monoclinic In2GaPSb2 in Cm / DFT-r2SCAN / ρ 5.363 g/cm^3 / average nearest-neighbor distance 2.538 Å / mean bond length at the Ga site for 4-fold coordination 2.588 Å
tetragonal NaBaP in P4/nmm / PET-OMat-S (machine-learned potential) / G_VRH 18.92 GPa / Young's modulus (Voigt–Reuss–Hill average) 47.38 GPa / elastic tensor component C11 62.57 GPa / elastic tensor component C12 14.41 GPa / elastic tensor component C13 21.72 GPa / elastic tensor component C33 46.99 GPa
InAlSe2 in R3m / AM05 / V/N 23 Å^3/atom
rhombohedral Ga3AlBN5 in R3m / r2SCAN+SOC (remark: doubtful: it includes the strain energy of another functional's geometry) / formation energy per atom -0.7 eV/atom
monoclinic In5GaN6 in P2/m / DFT-r2SCAN / V/N 12 Å^3/atom
orthorhombic InAlGa2Sb4 in Amm2 / DD-r2SCANH / theoretical bandgap energy 0.8 eV
tetragonal LaMg6In2 in P4/mmm, on the lattice of SrMg6In2 / PET-OMat-S (machine-learned potential) / lowest Γ-point phonon frequency excluding acoustic modes (imaginary reported as negative) 51.96 cm⁻¹
MgAl2O4 spinel, -2.4% biaxial strain in the (111) plane, other dimensions held / DFT-r2SCAN / average nearest-neighbor distance 1.888 Å / shortest Mg–neighbor distance in the first coordination shell 1.897 Å / largest Mg–ligand distance in the first coordination shell 1.912 Å
Mg6Ir2Rh in P-3m1 / DFT-PBEsol / electron-phonon resistivity at 300 K 10 μΩ·cm
tetragonal ordered Mg0.75Zn0.25S in I-42m / WC (remark: doubtful: it includes the strain energy of another functional's geometry) / formation energy per atom -1.3 eV/atom
orthorhombic Zn2PbO4 in Cmmm / optB88-vdW / formation energy per atom -1.3 eV/atom
rhombohedral Ga3AlAs2Sb2 in R3m, -2% uniaxial strain along [1-100] / GAM (remark: without LO-TO splitting) / top zone-centre optical mode 333 cm⁻¹
γ-Sn3N4 / DFT-HSE06 / theoretical E_g^dir 1.648 eV; vs expt.: band gap 1.6 eV (powder, soft X-ray absorption and emission spectroscopy)
SrRu2As2 in I4/mmm / DFT-PBEsol / V/N 19 Å^3/atom
FeV in Pm-3m, -1% biaxial strain in the (001) plane / DFT-r2SCAN (remark: doubtful) / lowest Γ-point phonon frequency excluding acoustic modes (imaginary reported as negative) 197.2 cm⁻¹
tetragonal TiNb5W2Al4 in I4mm / DFT-PBEsol / lowest Γ-point phonon frequency excluding acoustic modes (imaginary reported as negative) 44.02 cm⁻¹
monoclinic Sr2Sc3InO8 in Cm / DFT-HSE06 / theoretical bandgap energy 4.8 eV
orthorhombic CsRb2AgF4 in Imm2 / DFT-PBEsol / maximum zone-centre vibrational frequency of the computational cell 318.2 cm⁻¹
TiPtS3Se in P3m1, +0.8% biaxial strain in the (0001) plane / SCAN (remark: doubtful: the gap is so narrow that the bands may be crossed or inverted) / theoretical E_g^dir 0.164 eV
CsYSeTe in R3m / DFT-PBEsol / V/N 34 Å^3/atom
rhombohedral MgY4Zn2Al in R-3m / DFT-PBEsol (remark: without LO-TO splitting) / top zone-centre optical mode 251 cm⁻¹
hexagonal Ta2N in P-31m / PET-MAD-S 1.6 (machine-learned potential) / lowest Γ-point phonon frequency excluding acoustic modes (imaginary reported as negative) 88.89 cm⁻¹
rhombohedral Ge7S5Se2 in R-3m / DFT-PBEsol / formation energy per atom -0.3 eV/atom
tetragonal Ta2V5 in I4/mmm / DFT-PBEsol / bulk elastic modulus 198 GPa